First-principles data

Co3S4 [Fd-3m] was studied in AM05, where its calculated band gap E_g equals 0.00 eV.
CoBaF4 [Cmc21] was studied in PBE0, where its calculated band gap E_g equals 5.97 eV.
Within hybrid DFT (HSE06), spinel tin nitride is found to have a calculated band gap E_g of 1.77 eV. Experimentally, it has a band gap of 1.6 eV (powder, soft X-ray absorption and emission spectroscopy).
InPS4 [I-4] (geometry: r2SCAN) was studied in DD-RSH-CAM with spin-orbit coupling, where its calculated band gap E_g equals 4.17 eV. As measured, it has a band gap of 3.44 eV.
potassium dimolybdate [P-1] was studied in hybrid DFT (HSE06), where its calculated band gap E_g equals 5.06 eV.
Rb2In2Te6O16 [P-1] (geometry: r2SCAN) was studied in B3LYP, where its calculated band gap E_g equals 4.71 eV.
Within r2SCAN0, Tl2Te [C2/c] is found to have a calculated band gap E_g of 1.73 eV.
Al2Fe3Si3O12 garnet was studied in r2SCAN+rVV10, where its calculated band gap E_g equals 0.84 eV.
Within HSE06 with spin-orbit coupling, thallium vanadium sulfide [I-43m] (based on the r²SCAN-rVV10 crystal structure) is found to have a calculated band gap E_g of 2.59 eV. Experiment gives Tl3VS4 (I-43m) a band gap of 1.8 eV.
boron subphosphide [R-3m] (geometry: r2SCAN) was studied in G₀W₀@r2SCAN, where its calculated band gap E_g equals 3.36 eV. When B6P (R-3m) is measured, the band gap is 3.35 eV.
Within SCAN, MnNa2Ge2Se6 [I4/mcm] is found to have a calculated band gap E_g of 1.50 eV. In experiments on MnNa2Ge2Se6 (I4/mcm), the optical gap is 1.93 eV (an indirect gap, at an unstated temperature, by UV-vis-NIR spectroscopy).
CsSbS2 [P21/c] (based on the r²SCAN-rVV10 crystal structure) was studied in evGW0, where its calculated band gap E_g equals 3.31 eV.
Within B3LYP, rock-salt strontium sulfide [Fm-3m] is found to have a calculated band gap E_g of 4.00 eV. Experimentally, it has a band gap of 4.1 eV.